Computed values

PET-OMat-S (machine-learned potential) run on rhombohedral PbGeCl4 (space group R-3m) finished: ΔE_f = -1.1 eV atom⁻¹
PBEsol run on rhombohedral Ti5Al2C3 (space group R-3m) finished: lattice parameter a = 3.047 angstrom, lattice parameter c = 48.18 angstrom, D_calc = 4.236 g/cc, nearest-neighbor distance averaged over all atoms = 2.243 angstrom; vs experiment: a = 3.064, c = 48.23 Å (powder, X-ray diffraction)
PET-OMat-S (machine-learned potential) run on orthorhombic TaRuIrCo (space group Pmmm), under biaxial strain of -1.5% in the (100) plane finished: E(ε) − E(0) = 6.999 meV per atom, average of the two in-plane principal stresses (tension taken as positive) = -5.565 GPa
PBEsol run on trigonal TaReS3Te (space group P3m1) finished: electronic density of states near the Fermi level (within about 0.2 eV) = 0.949 states/eV per atom
PW91 run on rhombohedral ErTlTe2 (space group R-3m) finished: largest atomic spin magnetic moment = 2.541 μ_B
MACE-MPA-0 (machine-learned potential) run on tetragonal BaPbSn2O6 (space group P4/mmm) finished: mean atomic volume = 14 Å³ per atom
r2SCAN run on γ-Ni finished: electronic density of states near the Fermi level (within about 0.2 eV) = 1.216 states/eV per atom, mean carrier speed at the Fermi energy = 3.604 10⁵ m/s, spin polarization ratio near the Fermi energy = -76.76 %, largest atomic spin magnetic moment = 0.807 μ_B; vs experiment: ordered moment 0.62 μB (for Ni, neutron scattering)
AM05 run on tetragonal Co4FePt3 (space group I4/mmm) finished: DOS at E_F = 1.155 states/eV per atom, largest atomic spin magnetic moment = 2.921 μ_B